Simulation summary

In experiments on unstrained SrCu2O2 (I41/amd), a = 5.469, c = 9.826 Å (powder) and the density is 5.54 g/cm³ (single crystal, X-ray density, X-ray diffraction). r2SCAN meta-GGA gives SrCu2O2 in I41/amd, No. 141 (biaxially strained by -2% in the (110) plane) a cell parameter a of 5.483 Å, a c of 9.646 Å, a volumetric mass density of 5.657 g/cm^3, a mean distance to the closest neighbouring atom of 1.945 Å, a shortest O nearest-neighbour distance of 1.830 Å and a longest O bond length in the first coordination shell of 1.830 Å.
Experimentally, Fe2CoGa (Fm-3m) has a = 5.767 Å (L2_1). DFT (PBEsol) predicts that Fe2CoGa in Fm-3m has a cell parameter a of 5.661 Å, a volumetric mass density of 8.798 g/cm^3 and a mean distance to the closest neighbouring atom of 2.451 Å.
r2SCAN meta-GGA gives ordered W0.75Mo0.25Ge0.25Si1.75 in Cm, No. 8 (biaxially strained by +2.4% in the (001) plane) a cell parameter a of 8.688 Å, a unit cell dimension b of 3.304 Å, a c of 12.38 Å, a volumetric mass density of 8.970 g/cm^3, a mean distance to the closest neighbouring atom of 2.620 Å and a shortest Ge nearest-neighbour distance of 2.637 Å.
DFT (PBEsol) predicts that HfMo2N3 in C2/m has a cell parameter a of 12.49 Å, a unit cell dimension b of 2.919 Å, a c of 7.563 Å, a volumetric mass density of 10.99 g/cm^3, a mean distance to the closest neighbouring atom of 2.173 Å and a lattice angle β of the conventional cell of 115.3 °.
r2SCAN meta-GGA gives Ru5Pt3 in P-6m2, No. 187 (biaxially strained by -1% in the (0001) plane) a cell parameter a of 2.699 Å, a c of 17.88 Å, a volumetric mass density of 16.06 g/cm^3, a mean distance to the closest neighbouring atom of 2.642 Å, a shortest Ru nearest-neighbour distance of 2.596 Å and a longest Ru bond length in the first coordination shell of 2.757 Å.
In the lab, unstrained Na2Si2O5 (phase not stated) shows a density of 2.496 g/cm³. r2SCAN meta-GGA gives Na2Si2O5 in Ccc2, No. 37 (biaxially strained by +0.5% in the (001) plane) a cell parameter a of 6.431 Å, a unit cell dimension b of 15.64 Å, a c of 4.926 Å, a volumetric mass density of 2.441 g/cm^3, a mean distance to the closest neighbouring atom of 1.764 Å and a shortest O nearest-neighbour distance of 1.589 Å.
DFT (PBE) gives ScCu2InO4 in P-3m1, No. 164 (biaxially strained by -2% in the (0001) plane) a cell parameter a of 3.236 Å, a c of 11.72 Å, a volumetric mass density of 5.483 g/cm^3, a mean distance to the closest neighbouring atom of 1.925 Å, a shortest Cu nearest-neighbour distance of 1.842 Å and a longest Cu bond length in the first coordination shell of 1.860 Å.
In the lab, Nb (Im-3m) shows a = 3.3 Å (bcc, 293 K) and a density of 8.5 g/cm³ (298 K, rounded value). DFT (PBE) predicts that body-centered cubic Nb has a cell parameter a of 3.306 Å, a volumetric mass density of 8.542 g/cm^3, a mean distance to the closest neighbouring atom of 2.863 Å, a shortest Nb nearest-neighbour distance of 2.863 Å and a longest Nb bond length in the first coordination shell of 2.863 Å.
DFT (PBEsol) gives Hf2Nb3N5 in R-3m a cell parameter a of 3.133 Å, a c of 38.16 Å, a volumetric mass density of 10.84 g/cm^3 and a mean distance to the closest neighbouring atom of 2.206 Å.
DFT (PBEsol) gives RhCo4 in R-3m, No. 166 (+1.5% uniaxial deformation along [0001]) a cell parameter a of 2.523 Å, a c of 30.81 Å, a volumetric mass density of 9.934 g/cm^3, a mean distance to the closest neighbouring atom of 2.462 Å, a shortest Co nearest-neighbour distance of 2.447 Å and a longest Co bond length in the first coordination shell of 2.608 Å.
In experiments on unstrained Ti4AlN3 (P63/mmc), a = 2.99, c = 23.37 Å and the density is 4.76 g/cm³. DFT (PBEsol) gives Ti4AlN3 MAX phase (biaxially strained by -1% in the (0001) plane) a cell parameter a of 2.935 Å, a c of 23.39 Å, a volumetric mass density of 4.960 g/cm^3, a mean distance to the closest neighbouring atom of 2.156 Å, a shortest Ti nearest-neighbour distance of 2.041 Å and a longest Ti bond length in the first coordination shell of 2.110 Å.
r2SCAN meta-GGA gives Cu2MnSn in Cmcm (-1.5% biaxial strain in the (100) plane) a cell parameter a of 5.775 Å, a unit cell dimension b of 9.532 Å, a c of 4.296 Å, a volumetric mass density of 8.448 g/cm^3, a mean distance to the closest neighbouring atom of 2.649 Å and a shortest Cu nearest-neighbour distance of 2.620 Å.
When Sb (Pm-3m) is measured, a = 3.16 Å (diffraction). When Sb (rhombic) is measured, the density is 6.62 g/cm³. DFT (PBE) predicts that simple cubic Sb has a cell parameter a of 3.103 Å, a volumetric mass density of 6.768 g/cm^3 and a mean distance to the closest neighbouring atom of 3.103 Å.
PBE+U predicts that Cs2K2Co3O5 in P-1 has a cell parameter a of 6.280 Å, a unit cell dimension b of 8.920 Å and a c of 9.077 Å.
When ZnSnSb2 (chalcopyrite, I-42d) at ambient pressure is measured, a = 6.273, c = 12.546 Å (298 K) and the density is 5.752 g/cm³ (X-ray). r2SCAN meta-GGA gives ZnSnSb2 in I-42d (at 2 GPa) a cell parameter a of 6.231 Å, a c of 12.51 Å, a volumetric mass density of 5.848 g/cm^3, a mean distance to the closest neighbouring atom of 2.656 Å, a shortest Zn nearest-neighbour distance of 2.608 Å and a longest Zn bond length in the first coordination shell of 2.608 Å.
DFT (PBEsol) gives LaYAl2O6 in I-42m, No. 121 a cell parameter a of 5.257 Å, a c of 7.538 Å, a volumetric mass density of 6.021 g/cm^3 and a mean distance to the closest neighbouring atom of 1.993 Å.